DFT results

NaIn2GaF6 in Fm-3m, No. 225, neutral Li_i, 40-atom cell
functional: GGA-PBEsol
calculated maximum bandgap in the neighbourhood of the Fermi energy: 2.895 eV
calculated highest occupied to lowest unoccupied eigenvalue gap: 0.000 eV

Y3Sc4N7 in R-3m, No. 166, neutral V_Sc (site 2 of 2), 42-atom cell
functional: r²SCAN
remark: doubtful: the moment doesn't fit the electron count, so bands are partly filled on this k-mesh
calculated maximum bandgap in the neighbourhood of the Fermi energy: 0.595 eV
calculated highest occupied to lowest unoccupied eigenvalue gap: 0.000 eV

Al6PAs4Sb in Pm, No. 6, neutral V_Al (next to 3 As and 1 Sb), 24-atom cell
functional: HSE
remark: doubtful
calculated maximum bandgap in the neighbourhood of the Fermi energy: 0.754 eV
total spin magnetic moment of the cell: 1 μ_B
largest local spin magnetic moment μ_spin: 0.237 μ_B

Cs2AgFeCl6 double perovskite, neutral V_Cl, 40-atom cell
functional: HSE
remark: not the ground state; doubtful: the run may have ended in a false, metastable or unconverged electronic or spin state
calculated maximum bandgap in the neighbourhood of the Fermi energy: 0.728 eV
calculated highest occupied to lowest unoccupied eigenvalue gap: 0.000 eV
largest local spin magnetic moment μ_spin: 4.167 μ_B
lab value: undoped Cs2AgFeCl6 (cubic double perovskite, Fm-3m): band gap = 1.6 eV (UV-Vis diffuse reflectance)

Ga4Al3Sb7 in P1, No. 1
functional: HSE
calculated maximum bandgap in the neighbourhood of the Fermi energy: 1.348 eV
calculated highest occupied to lowest unoccupied eigenvalue gap: 1.348 eV

Ni6V6O19Cl2 in P1, middle pair
functional: HSE
remark: doubtful
calculated maximum bandgap in the neighbourhood of the Fermi energy: 2.376 eV
calculated highest occupied to lowest unoccupied eigenvalue gap: 2.376 eV
total spin magnetic moment of the cell: 12 μ_B
largest local spin magnetic moment μ_spin: 1.744 μ_B

YSc3In3N7 in Cm, No. 8
functional: r2SCAN+D3(BJ)-ATM
calculated maximum bandgap in the neighbourhood of the Fermi energy: 1.789 eV
calculated highest occupied to lowest unoccupied eigenvalue gap: 1.789 eV

ordered In0.5Ga0.5P in Cm, No. 8, Sn_In (site 1 of 2), 25% Sn
functional: vdW-DF-C09
calculated maximum bandgap in the neighbourhood of the Fermi energy: 0.487 eV
calculated highest occupied to lowest unoccupied eigenvalue gap: 0.000 eV
lab value: undoped In0.5Ga0.5P (alloy, F-43m): band gap = 1.9 eV (298 K, direct, random alloy (disordered Ga/In))

Y3Sc3In2N8 in P2/m, No. 10
functional: HSE
calculated maximum bandgap in the neighbourhood of the Fermi energy: 1.825 eV
calculated highest occupied to lowest unoccupied eigenvalue gap: 1.825 eV

Sr2H2BrI in P4mm, Se substituting for I, 1 in 8
functional: GW (G0W0 from r2SCAN)
calculated maximum bandgap in the neighbourhood of the Fermi energy: 3.141 eV
calculated highest occupied to lowest unoccupied eigenvalue gap: 2.168 eV

Ge3STe2 in P1, No. 1, O_S (site 2 of 2), 1 in 8
functional: HSE
calculated maximum bandgap in the neighbourhood of the Fermi energy: 0.848 eV
calculated highest occupied to lowest unoccupied eigenvalue gap: 0.848 eV

FrLiHgSe2 in I-4m2, No. 119
functional: HSE12s
calculated maximum bandgap in the neighbourhood of the Fermi energy: 1.653 eV
calculated highest occupied to lowest unoccupied eigenvalue gap: 1.653 eV

Hg2Zn5Se2Te5 in P1, No. 1, Bi_Hg (next to 4 Te), 1 in 4
functional: rMS-RPBEl
calculated maximum bandgap in the neighbourhood of the Fermi energy: 0.550 eV
calculated highest occupied to lowest unoccupied eigenvalue gap: 0.000 eV

Zr2TiS6 in P-3m1, No. 164, neutral V_S (site 2 of 3), 36-atom cell
functional: DD-r2SCANH
remark: doubtful: a hybrid seldom loses a moment, so this one has probably kept a false state from its start
calculated maximum bandgap in the neighbourhood of the Fermi energy: 0.915 eV
calculated highest occupied to lowest unoccupied eigenvalue gap: 0.000 eV
total spin magnetic moment of the cell: 0.000 μ_B
largest local spin magnetic moment μ_spin: 0.039 μ_B

GaAl5P6 in P-4m2, No. 115, neutral V_P (site 2 of 3), 48-atom cell
functional: LDA
remark: doubtful: the moment doesn't fit the electron count, so bands are partly filled on this k-mesh
calculated maximum bandgap in the neighbourhood of the Fermi energy: 0.983 eV
calculated highest occupied to lowest unoccupied eigenvalue gap: 0.000 eV

ordered Cd0.75Hg0.25S in P-43m, No. 215, Zn_Hg, 1 in 4
functional: HSE
calculated maximum bandgap in the neighbourhood of the Fermi energy: 1.792 eV
calculated highest occupied to lowest unoccupied eigenvalue gap: 1.792 eV